DFT results

Crystal & Space group & System & measured & Method & Remark & Result \\
\hline
Pb2AlBiO6 & P4/mmm & - & - & MACE-MPA-0 (machine-learned potential) & - & E$_f$ -1.52 eV per atom \\
HfZr$_2$TiO$_8$ & Pmm2 & at a pressure of 3 GPa & - & PBEsol & - & unit cell dimension a 3.531 Å; lattice parameter b 4.973 Å; cell parameter along the c axis 7.006 Å; ρ 7.245 g/cm^3; average nearest-neighbour interatomic distance 2.122 Å; minimum first-shell coordination distance d$_{min}$ of O 2.081 Å \\
La$_2$NiSnO$_6$ & Fm$\bar{3}$m & at a pressure of 10 GPa & - & HSE06 & - & theoretical band gap 2.61 eV \\
rutile palladium(IV) oxide & - & at a pressure of 2 GPa & - & PBEsol & - & theoretical band gap 0.00 eV \\
Ge$_4$S$_2$SeTe & Pm & - & - & rev-vdW-DF2 & - & theoretical band gap 0.63 eV \\
Ga$_4$P$_3$As & Amm2 & at a pressure of 6 GPa & - & PBE & - & m$_e$* 0.35 m_0 \\
Al2YLuO6 & P4/mmm & - & - & PBEsol & - & ρ 6.970 g/cm^3; average nearest-neighbour interatomic distance 1.983 Å; unit cell dimension a 3.667 Å; cell parameter along the c axis 7.333 Å; mean distance between the lutetium site and the 12 closest atoms 2.588 Å \\
CuCrS2 & R3m & +3% biaxial strain in the (0001) plane & CuCrS2 (R3m): band gap = 0.83 eV (nanostructure, UV-vis-NIR absorption) & HSE06 & - & theoretical band gap 1.10 eV \\
Pb4SSe2Te & C2/m & - & - & HSE06 & - & theoretical band gap 0.84 eV \\
FeNi$_7$ & Cmmm & under uniaxial strain of +2.4% in the [001] direction & - & PBEsol & - & DOS within ~0.2 eV of E$_F$ 1.282 states/eV per atom; spin polarization ratio near the Fermi energy -72.68 %; maximum site-projected spin moment 2.756 μB; energy difference ΔE with respect to the unstrained lattice 4.779 meV atom⁻¹; uniaxial stress (tension positive) 5.804 GPa \\
In$_4$NPSb$_2$ & R3m & - & - & PBE & - & E$_f$ 0.09 eV per atom \\
hafnium germanate & P$\bar{4}$2$_1$m & - & - & PBEsol & - & m$_e$* 0.42 m_0 \\
SiGe & I$\bar{4}$m2 & - & - & PBEsol & - & DOS within ~0.2 eV of E$_F$ 0.364 states/eV per atom; Fermi-surface average of v$_F$ 13.22 10⁵ m/s \\
PdAl$_2$Si$_2$ & P$\bar{3}$m1 & - & - & PBE & - & theoretical band gap 0.00 eV \\
RuSe2 & Pa-3 & - & volume = 17.42 Å³/atom (diffraction) & PBE+rVV10L & - & volume per atom 17.8 Å3/atom \\
Pb$_3$HfTi$_2$O$_9$ & P4mm & - & - & HSEsol & - & theoretical smallest direct gap 3.210 eV \\
Zr2CN & P4mm & - & - & LDA & doubtful: it includes the strain energy of another functional's geometry & E$_f$ -1.72 eV per atom \\
TaAl3 & Cmmm & - & TaAl3 (I4/mmm): volume = 15.75 Å³/atom (293 K, diffraction) & LAK & - & volume per atom 16.4 Å3/atom \\
Nb$_4$SiCN$_2$ & C2/m & +4.5% equibiaxial strain in (001) & - & PBE & - & volume per atom 14.3 Å3/atom \\
Al$_4$P$_2$AsSb & Cm & - & - & PBEsol & - & E$_f$ -0.38 eV per atom \\
WSTe & R3m & - & - & optB88-vdW & - & E$_f$ -0.26 eV per atom \\
SnGeO4 & Cmmm & +2.4% uniaxial strain along [010] & - & PBEsol & - & volume per atom 11.0 Å3/atom \\
rutile titania & P4$_2$/mnm & - & TiO2 (anatase, I41/amd): electron mass = 1 m_e (approximate) & PBEsol & doubtful & m$_e$* 0.83 m_0 \\
MoReS$_4$ & P$\bar{6}$m2 & - & - & r²SCAN+D3(BJ) & - & DOS within ~0.2 eV of E$_F$ 0.590 states/eV per atom \\
As2GaAlN4 & P3m1 & - & - & HSEsol & doubtful: the step to a band edge, which was taken from another method's bands, may not hold here & theoretical smallest direct gap 0.780 eV \\
HfTaCSi & R3m & - & - & PBEsol & - & volume per atom 14.5 Å3/atom \\
NaOH & R3m & +1.5% shear strain between [0001] and [11-20] & - & AM05 & - & theoretical band gap 3.40 eV \\
ScTaMn4 & P-6m2 & +1.6% biaxial strain in the (0001) plane & - & r²SCAN+rVV10 & - & DOS within ~0.4 eV of E$_F$ 1.216 states/eV per atom \\
MoPtS$_4$ & P$\bar{6}$m2 & - & - & PBEsol & - & theoretical band gap 0.00 eV \\
Mn$_2$FePtNi$_4$ & Pmm2 & -1.5% equibiaxial strain in (010) & - & r²SCAN & - & net magnetization 1.63 μ_B/atom \\
Cd3InAlO6 & R3m & - & - & PBEsol & - & E$_f$ -1.59 eV per atom \\
TiSiO4 & P-6m2 & +1% uniaxial strain along [11-20] & - & PBE & - & volume per atom 20.9 Å3/atom \\